Computed values

crystal & space group & case & functional & remark & result & measured \\
\hline
wurtzite gallium(III) arsenide & - & uniaxial strain ε = +3.6% along [0001] & MS2 & without LO-TO splitting & maximum zone-center phonon frequency (no LO-TO splitting) 270 cm-1 & GaAs (P63mc): highest zone-centre phonon 267 cm⁻¹ (nanostructure, Raman scattering at room temperature) \\
2H-SiGe & - & - & DFT (r2SCAN) & without LO-TO splitting & maximum zone-center phonon frequency (no LO-TO splitting) 413 cm-1 & Si0.5Ge0.5 (diamond-type random alloy, Fd-3m): highest zone-centre phonon 490 cm⁻¹ (film, 300 K, Raman scattering) \\
MgCuO2 & #38 & - & DFT (PBE) & - & volume 9.6 Å³/atom & - \\
CuSbCl2I2 & P3m1 & at 2 GPa & r2SCAN+D4 & - & DOS within ~0.2 eV of E$_{F}$ 0.588 states/eV per atom & - \\
PdAu & I4/mmm, #139 & - & DFT (PBEsol) & - & theoretical energy gap 0.00 eV & - \\
Ca$_{2}$AsCl & P3m1, #156 & ε$_{biax}$ = +3% in the (0001) plane & DFT (PBEsol) & - & volume 30.2 Å³/atom & - \\
K$_{6}$OBr$_{4}$ & R$\bar{3}$c, #167 & - & MACE-MPA-0+D3(BJ) (machine-learned potential) & - & formation energy per atom -1.80 eV/atom & - \\
AlB7N8 & Pmm2 & - & DFT (LDA) & - & theoretical energy gap 2.07 eV & - \\
L12 ScIn$_{3}$ & - & - & DFT (PBE) & doubtful & DOS within ~0.2 eV of E$_{F}$ 0.522 states/eV per atom; average electron speed at the Fermi level 5.713 10⁵ m/s & - \\
LaBiAl$_{2}$O$_{6}$ & R32, #155 & - & DFT (PBEsol) & - & direction-averaged hole mass m$_{h}$ (harmonic mean) 1.680 m_e & - \\
L10 NiFe & - & at a pressure of 20 GPa & PET-OMat-S (machine-learned potential) & - & volume 9.9 Å³/atom & NiFe (P4/mmm) at ambient pressure: volume 11.49 Å³/atom (diffraction) \\
Al$_{4}$Se$_{3}$S & P3m1, #156 & ε$_{biax}$ = -1.5% in the (0001) plane & hybrid DFT (HSE06) & - & theoretical energy gap 2.05 eV & - \\
Ag$_{3}$Mg$_{5}$ & Amm2, #38 & - & DFT (PBEsol) & doubtful & DOS within ~0.2 eV of E$_{F}$ 0.278 states/eV per atom & - \\
Hf$_{2}$SnSiO$_{8}$ & Cmm2, #35 & - & hybrid DFT (HSE06) & - & theoretical smallest direct gap 4.430 eV & - \\
Ga$_{2}$BiAlO$_{6}$ & Cm, #8 & - & hybrid DFT (HSE06) & - & theoretical energy gap 3.16 eV & - \\
CdSnGe$_{2}$O$_{7}$ & C2, #5 & ε$_{biax}$ = -0.8% in the (001) plane & DFT (PBEsol) & - & m$_{e}$* 0.24 m_e & - \\
Ga$_{5}$P$_{2}$As$_{2}$Sb & Cm, #8 & ε$_{biax}$ = -4.5% in the (001) plane & MACE-MPA-0 (machine-learned potential) & - & volume 22.4 Å³/atom & - \\
BeHg$_{3}$Zn$_{2}$Te$_{6}$ & Cm, #8 & - & DFT (r2SCAN) & - & calculated density 6.745 g/cm^3; mean nearest-neighbor separation 2.638 Å; cell length a 23.12 Å; unit-cell parameter b 4.430 Å; lattice constant c 7.678 Å; lattice angle β of the conventional cell 109.4 degrees & - \\
magnesium metavanadate & C2/m, #12 & - & HSEsol & - & theoretical energy gap 3.88 eV & - \\
HfNb$_{3}$C$_{4}$ & Pmmn, #59 & - & DFT (PBEsol) & - & formation energy per atom -0.61 eV/atom & - \\
Mg$_{2}$TiSiO$_{6}$ & R$\bar{3}$, #148 & ordering with R$\bar{3}$ symmetry, 100% of pairs unlike & DFT (LDA) & doubtful: it includes the strain energy of another functional's geometry & formation energy per atom -3.16 eV/atom & - \\
Al$_{4}$PAs$_{2}$Sb & R3m, #160 & uniaxial strain ε = +0.5% along [0001] & B3LYP & - & theoretical smallest direct gap 1.962 eV & - \\
V$_{3}$B$_{4}$ & Immm, #71 & ε$_{biax}$ = -1.6% in the (001) plane & optB88-vdW & - & volume 8.3 Å³/atom & unstrained V3B4 (Immm): volume 8.62 Å³/atom (295 K, diffraction) \\
MgZnO$_{2}$ & R3m, #160 & at a pressure of 6 GPa & DFT (PBE) & - & theoretical smallest direct gap 1.733 eV & MgZnO2 (alloy, P63mc): band gap 4.5 eV (film) \\
WTiSi$_{2}$ & Pmc2$_{1}$, #26 & uniaxial strain ε = -2% along [001] & DFT (PBEsol) & - & longest W bond length in the first coordination shell 2.583 Å; avg. transverse strain ε$_{T}$ 0.681 % & - \\
Li$_{2}$TaVO$_{6}$ & R3, #146 & - & TPSS & - & theoretical smallest direct gap 2.642 eV & - \\
NiVSbO6 & Cc & - & SevenNet-l3i5 (machine-learned potential) & not the ground state & B$_{0}$ 43 GPa & - \\
NiMo$_{2}$ & I4/mmm, #139 & lattice parameters set to TiMo$_{2}$ values & DFT (PBEsol) & doubtful & average electron speed at the Fermi level 1.924 10⁵ m/s & - \\
MnFePtCo$_{9}$ & P3m1, #156 & ε$_{biax}$ = -2% in the (0001) plane & DFT (PBE) & - & perpendicular strain ε$_{⊥}$ along the (0001) normal 1.121 % & - \\
ZrVSe2Te2 & Pm & - & DFT (LDA) & doubtful: it includes the strain energy of another functional's geometry & formation energy per atom -0.80 eV/atom & - \\
rocksalt magnesia & - & - & PBEsol+D3(BJ) & - & ε(0) 9.6 & static permittivity 9.65 (cubic, 298 K) \\
TaNbCN & P4/mmm, #123 & ε$_{biax}$ = +1.2% in the (100) plane & BLYP & - & DOS within ~0.2 eV of E$_{F}$ 0.445 states/eV per atom; average electron speed at the Fermi level 7.608 10⁵ m/s; strain energy 5.204 meV per atom; average of the two in-plane principal stresses (tension taken as positive) 6.162 GPa & - \\